Simulation summary

LC-ωPBE predicts that Ga5P4Sb in I-4m2, no. 119 has a volume of 20.9 Å³ per atom.
SCAN gives In2GaAsBi2 in Cm, no. 8 (fixed In2GaAsSb2 cell) a theoretical energy gap of 0.00 eV.
PET-OMat-S (machine-learned potential) gives AuRhCuZn intermetallic in F-43m, no. 216 an E_f of -0.18 eV per atom.
PET-OMAD-S (machine-learned potential) predicts that delafossite CuLaO2 ((0001) in-plane biaxial strain of +1.2%) has a volume of 18.2 Å³ per atom. Experiment gives unstrained CuLaO2 (R-3m) a volume of 18.10 Å³/atom (diffraction).
DFT (LDA) predicts that ScCdGa in P-6m2 (on the lattice of ScAgGa) has a density of states within about 0.2 eV of the Fermi energy of 0.645 states/eV per atom and a ⟨v_F⟩ of 4.607 10⁵ m/s.
GFN1-xTB (tight binding) predicts that WMoS2Se2 in Cm, no. 8 (remark: doubtful: it relaxed to a cell whose proportions differ from the given one's by over 8%) has a volume of 18.1 Å³ per atom.
vdW-DF3-opt2 predicts that Pd2Cu2InSn intermetallic in I4mm, no. 107 (+1.6% biaxial strain in (110), no Poisson relaxation) has a theoretical energy gap of 0.00 eV.
HISS gives FeCo2Ga intermetallic in Fm-3m, no. 225 a net magnetization of 1.63 μB per atom. Measurements on FeCo2Ga (Fm-3m) find a saturation moment per atom of 1.29 μB.